Simulation summary

InGaP2 in Pmn21, (100) surface, 10.0 Å film | HSE06@PBE | calculated lowest direct band-gap energy E_dir 1.683 eV; vs measured: bulk Ga0.5In0.5P (alloy, F-43m): band gap = 1.85 eV (direct)
MgZnO2 in Pmn21, (100) surface, 4.9 Å film | PBEsol | calculated lowest direct band-gap energy E_dir 2.256 eV; vs measured: MgZnO2 (alloy, P63mc): band gap = 4.5 eV (film)
zinc-blende GaN in F-43m | PBE | calculated lowest direct band-gap energy E_dir 1.850 eV; vs measured: band gap = 3.27 eV (zinc-blende, approximate value)
NaLaO2 in R-3m | LDA | calculated lowest direct band-gap energy E_dir 4.285 eV
SnS2 in I-42d | MS2 | calculated lowest direct band-gap energy E_dir 2.432 eV; vs measured: SnS2 (P-3m1): smallest direct gap = 2.88 eV (optical measurement)
CdHg4S5 in Imm2, (100) surface, 4.2 Å film | LDA | calculated lowest direct band-gap energy E_dir 1.407 eV
Bi3SbS2Te4 in Cm | PBE0@PBE | calculated lowest direct band-gap energy E_dir 1.186 eV
β-zirconium nitride chloride, 2D form, 2 layers | HSE06 | calculated lowest direct band-gap energy E_dir 3.210 eV; vs measured: bulk ZrNCl (R-3m): smallest direct gap = 3.4 eV (at an unstated temperature, by optical absorption)
ordered LiCl₀.₇₅Br₀.₂₅ in C2/m | HSE06@PBE | calculated lowest direct band-gap energy E_dir 6.835 eV
epsilon-iron monosilicide in P2₁3 | MS2 | calculated lowest direct band-gap energy E_dir 0.628 eV; vs measured: smallest direct gap = 0.07 eV (cubic FeSi (B20), single crystal, 7 K, spectroscopic ellipsometry)
ordered GaSe₀.₅S₀.₅ in P-3m1, 2D form, 4 layers | HSE06@PBE | calculated lowest direct band-gap energy E_dir 2.248 eV
chalcopyrite ZnGeP2 in I-42d, (110) surface, 5.8 Å film | HSE06 | calculated lowest direct band-gap energy E_dir 1.029 eV; vs measured: bulk ZnGeP2 (chalcopyrite, I-42d): smallest direct gap = 2.37 eV (300 K, A transition, pseudodirect material)
ZrTiSn₂S₈ in P2, 2D form, 2 layers | GLLB-SC | calculated lowest direct band-gap energy E_dir 1.729 eV
platinum disulfide (PtS₂) in P-3m1, 2D form, 1 layer | HSE06 | calculated lowest direct band-gap energy E_dir 2.873 eV
cadmium chloride (CdCl₂) in R-3m, 2D form, 3 layers | PBE+D3(BJ) | calculated lowest direct band-gap energy E_dir 3.667 eV; vs measured: bulk CdCl2 (R-3m): band gap = 6.4 eV (single crystal, near-normal-incidence reflectance)
Sb2SSeTe in R3m, sheet, 1 layer | PBE | calculated lowest direct band-gap energy E_dir 1.124 eV
B4 magnesium oxide, (11-20) slab, 9.9 Å film | PBEsol | calculated lowest direct band-gap energy E_dir 3.120 eV; vs measured: bulk MgO (Fm-3m): band gap = 7.7 eV (approximate)
InGa₂PAs₂ in Imm2 | HSE06@PBE | calculated lowest direct band-gap energy E_dir 1.064 eV
diamond cubic Si in Fd-3m, (111) surface, 9.4 Å film, hydrogen-capped | HSE06@PBE | calculated lowest direct band-gap energy E_dir 2.527 eV; vs measured: bulk Si (Fd-3m): smallest direct gap = 3.37 eV (298 K)
cristobalite silica in P4₁2₁2, (001) slab, 7.0 Å film | PBEsol | calculated lowest direct band-gap energy E_dir 3.571 eV; vs measured: bulk SiO2 (P42/mnm): optical gap = 8.75 eV (single crystal, 290 K, optical absorption threshold)
BiSbSeTe₂ in P2/m, 2D form, 1 layer | PBE+D3 | calculated lowest direct band-gap energy E_dir 1.032 eV
tin dioxide (SnO₂) in P3₂21, (0001) slab, 8.3 Å film | HSE06 | calculated lowest direct band-gap energy E_dir 3.471 eV; vs measured: bulk SnO2 (P42/mnm): band gap = 3.62 eV (300 K)
NbVO₅ in Cm, (010) slab, 3.7 Å film | LDA | calculated lowest direct band-gap energy E_dir 2.197 eV
CdZn4Se5 in R3m, (11-20) surface, 4.0 Å film | PBE | calculated lowest direct band-gap energy E_dir 2.441 eV; vs measured: Cd0.2Zn0.8Se (alloy, zincblende, F-43m): band gap = 2.37 eV (film, 300 K, spectroscopic ellipsometry)
2H-gallium antimonide, (10-10) slab, 11.2 Å film | LAK | calculated lowest direct band-gap energy E_dir 1.031 eV; vs measured: GaSb (P63mc): band gap = 0.84 eV (nanostructure, monochromated valence EELS onset)
copper gallium sulfide (CuGaS₂) in Pmn2₁, (100) slab, 7.5 Å film | PBE+D3 | calculated lowest direct band-gap energy E_dir 1.230 eV; vs measured: bulk CuGaS2 (chalcopyrite, I-42d): band gap = 2.5 eV (298 K, direct)
CuPt-ordered GaP₀.₅As₀.₅ | PBE | calculated lowest direct band-gap energy E_dir 0.674 eV; vs measured: GaP0.5As0.5 (alloy, F-43m): smallest direct gap = 2.04 eV (polycrystal, 1e+17 carriers per cm³, 300 K, electroreflectance)
aluminum arsenide (AlAs) | PBEsol+D3(BJ) | calculated lowest direct band-gap energy E_dir 1.821 eV; vs measured: smallest direct gap = 3.03 eV (zincblende, 300 K, excitonic gap, photoluminescence)
ordered AlP₀.₂₅As₀.₇₅ in Cm, (010) slab, 6.0 Å film | PBE | calculated lowest direct band-gap energy E_dir 0.352 eV
cubic diamond (carbon), (111) slab, 6.2 Å film, hydrogen-capped | PBEsol | calculated lowest direct band-gap energy E_dir 2.924 eV; vs measured: bulk C (diamond, Fd-3m): smallest direct gap = 7.3 eV
calcium chloride (CaCl₂), thin (111)-oriented layer, about 8 Å thick, with F for the outermost Cl | PBE | calculated lowest direct band-gap energy E_dir 4.924 eV
wurtzite CdTe in P63mc, (10-10) surface, 4.0 Å film | r²SCAN+rVV10 | calculated lowest direct band-gap energy E_dir 2.066 eV; vs measured: CdTe (P63mc): band gap = 1.47 eV (film, UV-Vis absorption)